Bi2Sr5O2 (P4/mmm) | r²SCAN | formation energy: -1.94 eV atom⁻¹
V3AlO9 (C2/c) | r²SCAN | density ρ: 2.84 g/cc | energy relative to competing phases: 5 meV/atom | cohesive energy of the solid: 5.97 eV atom⁻¹
Y6Ge4SiTe (Cmcm) | r²SCAN | formation energy: -1.06 eV atom⁻¹
W8Ta4KN16 (P-3m1) | r²SCAN | formation energy: -0.46 eV atom⁻¹
Ti23CrO48 (P1) | r²SCAN+U | shear modulus of elasticity: 68 GPa | elastic modulus: 183 GPa
Ca3Ge4S7 (R3) | r²SCAN+rVV10 | formation energy: -1.14 eV atom⁻¹
SrFe3(PO4)3 (Imma) | r²SCAN+U | incompressibility: 116 GPa
Nb2Hf7N9 (Fm-3m) | r²SCAN | net spin moment: 0.00 μB per atom
RbC6 (P6/mmm) | r²SCAN | volume per atom: 13.0 A^3/atom
SiO2 (Cmc21), (021) surface | r²SCAN+rVV10 (remark: may be polar) | surface energy per unit area: 1.58 J/m2; vs observed: SiO2 (phase not stated): mean surface energy = 0.307 J/m² (silica)
Al2ScLuO6 (P21/m) | HSE06, of the electrons alone, at long wavelengths | linear birefringence: 0.035 | refractive index: 1.941
AlFeO3 (R-3) | r²SCAN+U | maximum on-site magnetic moment: 3.95 Bohr magnetons | Js: 0.00 T | energy gain of the FM state over the most stable alternative spin configuration: -13 meV per magnetic atom; vs observed: AlFeO3 (orthorhombic, Pna21): saturation moment per atom = 0.08 μB (powder, approximate, spontaneous magnetization per Fe)
orthorhombic barium disilicide (Pnma) | HSE | calculated minimum direct band gap: 1.41 eV; vs observed: BaSi2 (Pnma): smallest direct gap = 1.39 eV (film, 500 nm, 295 K, direct absorption edge from photocurrent spectrum)
Y11Bi4InS24 (P-1) | HSE | volume per atom: 25.9 A^3/atom
ZnLi2Se2 (Pmm2), (011) face | r²SCAN+rVV10 | surface energy per unit area: 0.52 J/m2
Zr7Nb2N9 (Fm-3m) | r²SCAN | volume per atom: 11.8 A^3/atom
W2NbC3 (P-62m) | r²SCAN | incompressibility: 357 GPa
CuCd15Ge15BiAs32 (P-4) | r²SCAN | net spin moment: 0.00 μB per atom
Rh8MgNa15F48 (P312), (0001) face | r²SCAN | surface energy per unit area: 0.36 J/m2
Pb2GaHf3B3 (P321) | GGA-PBEsol | formation energy: -0.58 eV atom⁻¹
MgSiB3 (P-3m1) | r²SCAN+rVV10 | density ρ: 2.42 g/cc | energy relative to competing phases: 136 meV/atom | cohesive energy of the solid: 5.11 eV atom⁻¹
VHf2Si2 (P4/mbm), (111) face | r²SCAN | electron work function: 4.26 eV
Si2As2O7 (P-1) | r²SCAN+rVV10 | density ρ: 3.00 g/cc | energy relative to competing phases: 66 meV/atom | cohesive energy of the solid: 5.44 eV atom⁻¹
Mg5V4O9 (P-31m) | r²SCAN | maximum on-site magnetic moment: 2.13 Bohr magnetons | Js: 0.00 T | energy gain of the FM state over the most stable alternative spin configuration: -367 meV per magnetic atom
lanthanum arsenate (I41/amd) | HSE | calculated energy gap: 6.10 eV
ordered In0.75Al0.25As (P-43m) | HSE06+D3 | calculated energy gap: 1.23 eV
Ga2ZnGeAs4 (I-4), compare: mixture | RPBE against the same mixture relaxed again | E_RPBE(compound) − E_RPBE(competing-phase mixture): 8 meV/atom
La4Sr3Ge13 (Cmcm), (010) face | GGA-PBEsol | surface energy per unit area: 0.37 J/m2
Ti4Li7O12 (P2/m) | r²SCAN+U | volume per atom: 9.3 A^3/atom
W2Ta5C5 (P4/nmm), (001) face | r²SCAN | electron work function: 3.61 eV
RuLa3 (Pnma), (001) face | r²SCAN | electron work function: 2.98 eV
strontium peroxide (I4/mmm) | r²SCAN | density ρ: 4.76 g/cc | energy relative to competing phases: 9 meV/atom | cohesive energy of the solid: 4.58 eV atom⁻¹; vs observed: density = 4.78 g/cm³ (tetragonal, 298 K)